crystal; symmetry; system; experimental value; method; remark; result
TaZr2CN; C2; at the lattice parameters of Zr2VCN; -; r2SCAN+SOC; -; density of electronic states g(E) within roughly 0.2 eV on either side of the Fermi level 0.311 states/eV per atom
CuCa; Pm-3m; -; -; DFT (r2SCAN); -; "density of electronic states g(E) within roughly 0.2 eV on either side of the Fermi level 0.720 states/eV per atom; average band velocity magnitude at EF 6.386 10⁵ m/s; direction-averaged Drude plasma frequency 6.548 eV; ρ0λ averaged over transport directions 8.766 10⁻¹⁶ Ω m²"
Au3Cu; I4/mmm; +2.4% biaxial strain in the (100) plane; -; hybrid DFT (HSE06); -; "density of electronic states g(E) within roughly 0.2 eV on either side of the Fermi level 0.210 states/eV per atom; average band velocity magnitude at EF 14.29 10⁵ m/s; elastic strain energy 2.740 meV atom⁻¹; average in-plane stress (tensile positive) 1.095 GPa"
SnAu2Sc; P4/mmm; -; -; SCAN; -; "density of electronic states g(E) within roughly 0.2 eV on either side of the Fermi level 0.473 states/eV per atom; average band velocity magnitude at EF 7.590 10⁵ m/s"
Zr2TiNbGe2; P-4m2; -; -; DFT (PBEsol); -; "density of electronic states g(E) within roughly 0.2 eV on either side of the Fermi level 0.601 states/eV per atom; Hill shear modulus 68.86 GPa; isotropic Young's modulus in the Voigt–Reuss–Hill (VRH) scheme 178.9 GPa; elastic tensor component C11 194.3 GPa; elastic tensor component C12 156.8 GPa; elastic tensor component C13 82.84 GPa"
Al2Cu3Co; Cmmm; -; -; DFT (PBEsol); -; "density of electronic states g(E) within roughly 0.2 eV on either side of the Fermi level 0.613 states/eV per atom; Hill shear modulus 60.26 GPa; isotropic Young's modulus in the Voigt–Reuss–Hill (VRH) scheme 160.2 GPa; Hill-averaged Poisson ratio 0.329; polycrystalline longitudinal sound velocity 5.802 km/s; transverse acoustic velocity vT in polycrystalline form 2.929 km/s"
SnAgAu; P4/nmm; -; -; AM05; -; density of electronic states g(E) within roughly 0.2 eV on either side of the Fermi level 0.333 states/eV per atom
RuNiCu; P3m1; -; -; DFT (PBEsol); -; "density of electronic states g(E) within roughly 0.2 eV on either side of the Fermi level 1.103 states/eV per atom; average band velocity magnitude at EF 3.200 10⁵ m/s; Hill shear modulus 97.94 GPa; isotropic Young's modulus in the Voigt–Reuss–Hill (VRH) scheme 258.0 GPa; elastic tensor component C11 404.1 GPa; elastic tensor component C12 188.0 GPa"
ZnAgAu2; R-3m; at the lattice parameters of Au2AgAl; -; DFT (PBEsol); -; "density of electronic states g(E) within roughly 0.2 eV on either side of the Fermi level 0.289 states/eV per atom; average band velocity magnitude at EF 10.43 10⁵ m/s; direction-averaged Drude plasma frequency 7.803 eV; unscreened plasma energy in the basal plane 7.443 eV; free-carrier plasma energy in the c direction 8.476 eV; ρ0λ averaged over transport directions 10.13 10⁻¹⁶ Ω m²"
V3Zn; Pm-3n; on the lattice of V3Au; -; AM05; -; "density of electronic states g(E) within roughly 0.2 eV on either side of the Fermi level 1.705 states/eV per atom; spin polarisation of the electronic states near the Fermi level -0.26 %; largest local spin magnetic moment μ_spin 0.364 μ_B"
Ge5Sn3; R3m; -; -; AM05; -; density of electronic states g(E) within roughly 0.2 eV on either side of the Fermi level 0.068 states/eV per atom
Hf3S2Se2Te2; P3m1; ε_biax = -0.75% in the (0001) plane; -; TM; -; density of electronic states g(E) within roughly 0.2 eV on either side of the Fermi level 0.221 states/eV per atom
PdV2C; R3m; -; -; MS2; -; "density of electronic states g(E) within roughly 0.2 eV on either side of the Fermi level 0.789 states/eV per atom; average band velocity magnitude at EF 2.513 10⁵ m/s"
ordered PtGa0.25Al0.75; P4/mmm; -; -; DFT (PBEsol); -; density of electronic states g(E) within roughly 0.2 eV on either side of the Fermi level 0.346 states/eV per atom
GaCuPt2; P4/mmm; at the lattice parameters of Pt2CuAl; -; TPSS; -; "density of electronic states g(E) within roughly 0.2 eV on either side of the Fermi level 0.196 states/eV per atom; average band velocity magnitude at EF 6.025 10⁵ m/s"
Ti4TaCN4; P3m1; -; -; DFT (PBEsol); doubtful: the run may have ended in a false, metastable or unconverged electronic or spin state; "density of electronic states g(E) within roughly 0.2 eV on either side of the Fermi level 0.751 states/eV per atom; spin polarisation of the electronic states near the Fermi level 5.99 %; largest local spin magnetic moment μ_spin 0.204 μ_B"
V2HfS3Se3; P3m1; -; -; r2SCAN+D3(BJ); -; "density of electronic states g(E) within roughly 0.2 eV on either side of the Fermi level 0.389 states/eV per atom; spin polarisation of the electronic states near the Fermi level 81.13 %; largest local spin magnetic moment μ_spin 1.306 μ_B"
Co2BaB2; I4/mmm; -; -; DFT (PBEsol); -; "density of electronic states g(E) within roughly 0.2 eV on either side of the Fermi level 0.367 states/eV per atom; Hill shear modulus 60.66 GPa; isotropic Young's modulus in the Voigt–Reuss–Hill (VRH) scheme 152.9 GPa; elastic tensor component C11 246.8 GPa; elastic tensor component C12 70.43 GPa; elastic tensor component C13 50.18 GPa"
Ag4Si; Cmmm; at the lattice parameters of Pd4Si; -; WC; -; density of electronic states g(E) within roughly 0.2 eV on either side of the Fermi level 0.307 states/eV per atom
Ni5Pt; P-6m2; ε_biax = +0.75% in the (0001) plane; -; MS-B86bl; doubtful: the cell isn't fully relaxed; "density of electronic states g(E) within roughly 0.2 eV on either side of the Fermi level 1.079 states/eV per atom; spin polarisation of the electronic states near the Fermi level -69.35 %; largest local spin magnetic moment μ_spin 0.916 μ_B; elastic strain energy -12.31 meV atom⁻¹; average in-plane stress (tensile positive) 1.397 GPa"
L12 Mn3Ge; Pm-3m; ε_biax = -2% in the (001) plane; unstrained Mn3Ge (Pm-3m): ordered moment 0.87 μB (powder, for Mn, saturation magnetisation per Mn); DFT (r2SCAN); -; "density of electronic states g(E) within roughly 0.2 eV on either side of the Fermi level 0.614 states/eV per atom; average band velocity magnitude at EF 2.609 10⁵ m/s; spin polarisation of the electronic states near the Fermi level -39.16 %; largest local spin magnetic moment μ_spin 3.187 μ_B; elastic strain energy 7.410 meV atom⁻¹; average in-plane stress (tensile positive) -4.262 GPa"
ZrVCN; R-3m; -; -; DFT (PBEsol); -; "density of electronic states g(E) within roughly 0.2 eV on either side of the Fermi level 0.474 states/eV per atom; Hill shear modulus 153.5 GPa; isotropic Young's modulus in the Voigt–Reuss–Hill (VRH) scheme 389.3 GPa; elastic tensor component C11 497.1 GPa; elastic tensor component C12 154.1 GPa; elastic tensor component C13 187.7 GPa"
GaCu7; Fm-3m; at the lattice parameters of Cu7Si; -; vdW-DF3-opt1; doubtful: the k-mesh, or the interpolation on it, may be too coarse; density of electronic states g(E) within roughly 0.2 eV on either side of the Fermi level 0.248 states/eV per atom
Ge3Si2C; I-4m2; at 10 GPa; -; BEEF-vdW; -; density of electronic states g(E) within roughly 0.2 eV on either side of the Fermi level 0.029 states/eV per atom